Calculated properties

Within optB88-vdW, monoclinic Sr2SnPbSi in Pm (+2.4% biaxial strain in the (010) plane, other dimensions held) is found to have a density of states within about 0.2 eV of the Fermi level of 0.524 states/eV per atom, an energy relative to the unstrained cell of 9.268 meV/atom and a mean in-plane stress, positive in tension of 1.728 GPa.
Within r²SCAN+rVV10, tetragonal KLiHgS2 in I-4m2 is found to have a mean electron mass of 0.22 m_e.
Within DFT-PBEsol, Cs2NaIrO6 in Fm-3m is found to have a mean electron mass of 0.95 m_e.
trigonal SrMgCu2Cd2 in P-3m1 was studied in DFT-HSE06, where its calculated band gap equals 0.00 eV.
rhombohedral perovskite BiAlO3 (+6.75% shear strain between [1-100] and [11-20]) was studied in DFT-r2SCAN, where its static permittivity equals 49.0. In experiments on unstrained BiAlO3 (rhombohedral, R3c), the static permittivity is 94.2 (ceramic, 298 K).
Ga2B2N2SbAs in Cm was studied in DFT-PBEsol, where its energy of formation equals -0.08 eV/atom.
Within DFT (LDA), InSb is found to have a volume of 34.0 Å³/atom. Experimentally, it has a volume of 34.12 Å³/atom (diffraction).
Within r²SCAN+D3(BJ)-ATM, rhombohedral BaSrBiTaO6 in R3 is found to have an energy of formation of -2.79 eV/atom.
Within SOGGA, wurtzite CdO in P63mc (+1% uniaxial strain along [1-100]) is found to have a volume of 16.2 Å³/atom. Experimentally, unstrained CdO (Fm-3m) has a volume of 12.94 Å³/atom (diffraction).
rhombohedral MgZn4Se3Te2 in R3m (-2% biaxial strain in the (0001) plane) was studied in DFT-HSE06, where its lattice constant a equals 4.103 Å, its lattice constant c equals 52.47 Å, its density equals 5.066 g/cm³, its mean distance to the nearest neighbour equals 2.519 Å, its shortest distance from Te to its first shell of neighbours equals 2.593 Å and its longest distance from Te to its first shell of neighbours equals 2.786 Å.
trigonal TlCdRhCl6 in P312 (+0.5% biaxial strain in the (10-10) plane) was studied in PET-OMAD-S (machine-learned potential), where its volume equals 27.6 Å³/atom.
Within DFT-r2SCAN, monoclinic TiNbRu4Rh2Al4 in C2/m is found to have a density of states within about 0.4 eV of the Fermi level of 0.271 states/eV per atom, a highest zone-centre vibration of the computed cell of 348.8 cm⁻¹ and an energy of mixing from TiRu2RhAl2 and NbRu2RhAl2 in the Cmmm structure of -9.678 meV/atom.
Within DFT-HSE06, orthorhombic BaLaAgS3 in Cmcm (+1.5% uniaxial strain along [001]) is found to have a calculated band gap of 2.69 eV.
Within MACE-MPA-0 (machine-learned potential), In3As2 in P-3m1 (remark: doubtful: it relaxed to a cell whose proportions differ from the given one's by over 8%) is found to have an energy of formation of -0.04 eV/atom.
orthorhombic ZnAlInO4 in Imma was studied in DFT-PBEsol, where its energy of formation equals -2.07 eV/atom.
cubic Pt3Al in Fm-3m (on the lattice of Cu3Al) was studied in optPBE-vdW, where its lowest optical phonon at the zone centre (negative if imaginary) equals 148.4 cm⁻¹.
Within DFT (LDA), orthorhombic Cd2HgZnTe4 in Pmm2 is found to have a bulk modulus of 48 GPa.
Ba2PtH4 in I4/mmm was studied in B3PW91, where its calculated band gap equals 2.83 eV.
rhombohedral LaScSe2 in R3m was studied in optB86b-vdW, where its energy of formation equals -1.82 eV/atom.
Within BEEF-vdW, monoclinic In4Sb3P in Cm (remark: without LO-TO splitting) is found to have a top optical phonon of 260 cm-1.
Within DFT (LDA), TiTe2 in Fd-3m is found to have a density of states within about 0.4 eV of the Fermi level of 0.508 states/eV per atom.
orthorhombic Tl3FBr2 in Immm was studied in DFT-HSE06, where its calculated smallest direct gap equals 2.849 eV.
orthorhombic In4GaSb5 in Imm2 (-1.2% biaxial strain in the (001) plane) was studied in DFT-r2SCAN, where its longest distance from Sb to its first shell of neighbours equals 2.832 Å and its strain normal to the (001) plane equals 1.192 %.
Al2PSbO8 in Cmmm was studied in DFT-HSE06, where its density equals 5.134 g/cm³, its mean distance to the nearest neighbour equals 1.789 Å, its lattice constant a equals 6.049 Å, its lattice constant b equals 6.283 Å, its lattice constant c equals 5.696 Å and its mean distance from the P site to its 6 nearest neighbours equals 1.724 Å.